{"formula": "Ba3W2O9", "sg": "R-3m, no. 166", "expt.": "Ba3W2O9 (R-3c): volume 14.80 Å³/atom (diffraction)", "xc": "DFT-LDA", "mean atomic volume [Å³ per atom]": 13.5}
{"formula": "CaRh2GaSi", "sg": "I4mm, no. 107", "xc": "PET-OMat-S (machine-learned potential)", "mean atomic volume [Å³ per atom]": 17.8}
{"formula": "FeRu3Pt4", "sg": "I4/mmm, no. 139", "xc": "MACE-MPA-0 (machine-learned potential)", "remark": "not the ground state", "mean atomic volume [Å³ per atom]": 14.6}
{"formula": "MgHg3S2Te2", "sg": "Pm, no. 6", "case": "biaxial ε∥ = +1.6%, (001) plane", "xc": "r²SCAN", "mean atomic volume [Å³ per atom]": 30.3}
{"formula": "Sc5InN6", "sg": "P2/m, no. 10", "xc": "r²SCAN", "mean atomic volume [Å³ per atom]": 11.6}
{"formula": "Mo3IrAgAl3", "sg": "P3m1", "xc": "BLYP", "mean atomic volume [Å³ per atom]": 17.5}
{"formula": "Na2InAlSeS3", "sg": "P1", "xc": "GGA-PBEsol", "mean atomic volume [Å³ per atom]": 25.0}
{"formula": "PbSn2S2Se", "sg": "Cmc21", "xc": "GGA-PBEsol", "mean atomic volume [Å³ per atom]": 25.9}
{"formula": "Ta8Si3Ge", "sg": "P422, no. 89", "xc": "GGA-PBEsol", "mean atomic volume [Å³ per atom]": 16.0}
{"formula": "InGeSn4Te6", "sg": "C2/m, no. 12", "xc": "GGA-PBEsol", "mean atomic volume [Å³ per atom]": 29.8}
{"formula": "Ga4Al3Sb4As3", "sg": "R3m, no. 160", "xc": "r²SCAN", "mean atomic volume [Å³ per atom]": 26.3}
{"formula": "Ta3W2Ru", "sg": "P4/mmm, no. 123", "xc": "HSEsol", "mean atomic volume [Å³ per atom]": 16.1}
{"formula": "tetragonal WO3", "sg": "P4/ncc, no. 130", "case": "biaxial ε∥ = -1%, (001) plane", "expt.": "unstrained WO3 (P4/ncc): volume 13.74 Å³/atom (diffraction)", "xc": "MACE-MPA-0 (machine-learned potential)", "mean atomic volume [Å³ per atom]": 14.1}
{"formula": "CdS", "sg": "R3m, no. 160", "expt.": "CdS (F-43m): volume 24.81 Å³/atom (diffraction)", "xc": "r²SCAN", "mean atomic volume [Å³ per atom]": 25.4}
{"formula": "CdSe", "sg": "R3m, no. 160", "case": "-2% uniaxial strain parallel to [1-100]", "expt.": "unstrained CdSe (P63mc): volume 28.05 Å³/atom (diffraction)", "xc": "Stillinger-Weber (force field)", "mean atomic volume [Å³ per atom]": 27.4}
{"formula": "Pb3GeSSe3", "sg": "Cm, no. 8", "xc": "PET-MAD-S 1.6 (machine-learned potential)", "mean atomic volume [Å³ per atom]": 27.6}
{"formula": "Zr3TiSe8", "sg": "R-3m, no. 166", "xc": "r²SCAN+D3(BJ)", "mean atomic volume [Å³ per atom]": 25.3}
{"formula": "Ge2SiC", "sg": "P-4m2", "case": "at 6 GPa", "xc": "TPSS", "mean atomic volume [Å³ per atom]": 16.0}
{"formula": "Sc4TiNbIn6", "sg": "I4/mmm", "xc": "HSE", "mean atomic volume [Å³ per atom]": 21.2}
{"formula": "MgCu2SnSSe3", "sg": "Cm, no. 8", "xc": "r²SCAN", "mean atomic volume [Å³ per atom]": 23.1}
{"formula": "Al4PAs3", "sg": "Amm2, no. 38", "case": "at a pressure of 4 GPa", "xc": "LAK", "mean atomic volume [Å³ per atom]": 21.8}
{"formula": "SrAg2S2", "sg": "I4_1/amd, no. 141", "xc": "vdW-DF", "mean atomic volume [Å³ per atom]": 25.5}
{"formula": "LiAuH2", "sg": "R-3m, no. 166", "case": "+1.5% uniaxial strain parallel to [0001]", "xc": "mBEEF", "mean atomic volume [Å³ per atom]": 10.7}
{"formula": "Cd4Zn2Se2TeS3", "sg": "P1, no. 1", "xc": "PET-MAD-S 1.6 (machine-learned potential)", "mean atomic volume [Å³ per atom]": 25.8}